First-principles data

NiS$_3$Sb in No. 12
functional: rev-vdW-DF2
formation energy: -0.23 eV/atom

MoO$_9$W$_2$ in No. 65, +1.6% axial strain in the [001] direction
functional: PBE
theoretical band gap: 0.24 eV

rhombohedral Al$_4$C$_3$, (0001) in-plane biaxial strain of +3%, no out-of-plane cell relaxation
functional: PBE
remark: without LO-TO splitting
highest zone-center phonon frequency: 831 cm-1
expt.: Al4C3 (R-3m): highest zone-centre phonon = 864 cm⁻¹ (the highest of six Raman-active modes, at room temperature, by Raman spectroscopy, on a powder)

NaS$_2$ in No. 194
functional: PBE+D3(BJ)
formation energy: 0.07 eV/atom
expt.: NaS2 (I-42d): formation enthalpy = -49.2 kcal/mol, or -0.711 eV/atom (298 K)

NbNi$_2$Sc in No. 6, +2.4% axial strain in the [100] direction
functional: PET-OMat-S (machine-learned potential)
volume: 15.5 Å³/atom

ordered WS$_{0.75}$Se$_{1.25}$ in No. 156, -1% isotropic strain within the (0001) plane
functional: GFN1-xTB (tight binding)
remark: doubtful: it relaxed to a cell whose proportions differ from the given one's by over 8%
hole mass (harmonic mean over directions): 0.806 m_e
energy relative to the unstrained cell: 2.526 meV/atom
mean in-plane stress, positive in tension: -2.263 GPa

PtS$_6$TiZr, 2D sheet
functional: HSE03
electron affinity: 5.02 eV

SnO2 in P3121, +0.5% biaxial strain in the (10-10) plane
functional: PBE
mean electron effective mass: 0.38 m_e
expt.: unstrained SnO2 (P42/mnm): electron mass = 0.3 m_e (density-of-states)

AlB$_5$N$_6$ in No. 187
functional: LDA
remark: doubtful: it includes the strain energy of another functional's geometry
formation energy: -1.03 eV/atom

ordered Sn$_{0.5}$Si$_{0.5}$O$_2$ in No. 22, -1% isotropic strain within the (001) plane
functional: PBE
mean electron effective mass: 0.61 m_e

ordered Cd$_{0.25}$Zn$_{0.75}$O in No. 156
functional: PBE+D3
volume: 13.2 Å³/atom

AlB$_3$N$_3$P in No. 44, under 6 GPa pressure
functional: rev-vdW-DF2
longest distance from N to its first shell of neighbours: 1.446 Å
change in volume: -9.720 %

Ag$_4$GaLa$_2$Zn in No. 166
functional: PBE
theoretical band gap: 0.00 eV

B$_6$N$_5$Sb in No. 155
functional: GFN1-xTB (tight binding)
theoretical band gap: 0.80 eV

GaN$_3$ScY in No. 156
functional: PBEsol
elastic constant C13: 100.2 GPa
elastic constant C33: 378.1 GPa
elastic constant C44: 79.14 GPa
Poisson's ratio (Hill average): 0.319
longitudinal speed of sound in a polycrystal: 7.173 km/s
transverse speed of sound in a polycrystal: 3.695 km/s

PbAl2SnO6 in P4/mmm
functional: PBEsol
theoretical band gap: 0.00 eV